Computed values

compound; symmetry; system; method; remark; result; experiment
ScInW2O8; P-3m1; neutral O vacancy (1-fold site), 36-atom cell; HSEsol+SOC; -; "calculated widest gap near the Fermi level 2.924 eV; calculated gap between filled and empty levels 2.924 eV"; -
ScAu; -; (110) film, about 14 Å thick, with Li for the outermost Sc; r2SCAN meta-GGA; -; density of states within about 0.2 eV of the Fermi level 0.564 states/eV per atom; -
HgGeSe; Pmn2₁; -; DFT (PBEsol); -; "lattice constant a 3.747 Å; lattice constant b 7.104 Å; lattice constant c 5.574 Å; density 7.883 g/cm³; mean distance to the nearest neighbour 2.719 Å; shortest distance between two atoms 2.589 Å"; -
TaMoS₃Se; Pmc2₁; -; DFT-LDA; -; density of states within about 0.4 eV of the Fermi level 0.491 states/eV per atom; -
Bi2Te2S; P-1; neutral Te-on-Bi antisite (6-fold site), 30-atom cell; r²SCAN0; doubtful; "net spin moment of the cell 0.000 μB; largest spin moment on one atom 0.000 μB"; -
TeBr₄; P1̄; v(Te)⁰ defect, 30-atom cell, Br-rich; PBEsol+D3(BJ); doubtful: it includes the strain energy of another functional's geometry; defect formation energy -0.8 eV; -
Pt₃NiO₈; R3̄m; -; HSE06 hybrid DFT; -; mean electron mass 2.05 m_e; -
RuIr₄; I4/m; -; SCAN+rVV10; -; density of states within about 0.2 eV of the Fermi level 0.813 states/eV per atom; -
In₄SbP₃; P4̄3m; -; DFT (PBEsol); -; "shear modulus (Hill average) 27.11 GPa; Young's modulus (Hill average) 70.39 GPa; highest zone-centre vibration of the computed cell 295.4 cm⁻¹; energy of mixing from InP and InSb in the F-43m structure 41.50 meV/atom; Poisson's ratio (Hill average) 0.298; Vickers hardness (empirical estimate) 4.093 GPa"; -
Fe₆CoPt₂Ni; P4mm; (110) face, 3.8 Å film; HSE06 hybrid DFT; -; work function 4.6 eV; -
KZnP; -; thin film exposing the (112̄0) face, about 8 Å thick; DFT (PBEsol); -; electron affinity 2.4 eV; -
ScRuPtSn; I4̄m2; (100) face, 4.3 Å film; r2SCAN meta-GGA; -; work function 3.7 eV; -
CdHg₄Te₅; I4̄; -; PET-MAD-S 1.6 (machine-learned potential); -; bulk modulus 38 GPa; -
MgTe; R-3m; sheet, 2 layers; r²SCAN+D3(BJ); -; calculated smallest direct gap 3.422 eV; bulk MgTe (F-43m): band gap 3.5 eV (quoted in the Experimental column of Table 1)
Ta₃WB₄; Cm; -; r2SCAN meta-GGA; -; "mean distance from W to its 7 nearest neighbours 2.402 Å; mean distance from Ta to its 7 nearest neighbours 2.410 Å"; -
KScO₂; P6₃/mmc; P(O) defect, 1 in 16; DFT (PBEsol); -; "net spin moment of the cell 1 μB; largest spin moment on one atom 0.484 μB"; -
Nb₈Ir; I4/mmm; -; DFT (PBEsol); -; "elastic constant C33 300.0 GPa; elastic constant C44 53.52 GPa; Poisson's ratio (Hill average) 0.357; longitudinal speed of sound in a polycrystal 5.374 km/s; transverse speed of sound in a polycrystal 2.534 km/s; elastic Debye temperature 330.0 K"; -
TlFeS2; C2/m; (100) surface, 15.1 Å film; HSE06 hybrid DFT; "not the ground state; doubtful"; calculated band gap 0.0 eV; -
CuIn6Sb2; P-62m; (10-10) surface, 13.6 Å film; r2SCAN meta-GGA; -; work function 4.1 eV; -
Co5IrPd6; P3m1; middle pair; r²SCAN+rVV10; doubtful: it includes the strain energy of another functional's geometry; interaction energy of the pair (negative for attraction) -0.092 eV; -
Mg₃Sc₄Ru; P4/mmm; (110) face, 6.8 Å film; DFT (PBEsol); -; surface energy 1.3 J/m2; -
Al2NP; Pmc21; (110) surface, 12.0 Å film; r2SCAN meta-GGA; -; electron affinity 3.5 eV; -
RhPtPd₆; P4/mmm; v(Rh)⁰ defect, 32-atom cell; r²SCAN+rVV10; -; density of states within about 0.4 eV of the Fermi level 1.606 states/eV per atom; -
ScZrNi₄Al₂; P6̄m2; -; LDA (VWN); -; density of states within about 0.4 eV of the Fermi level 0.660 states/eV per atom; -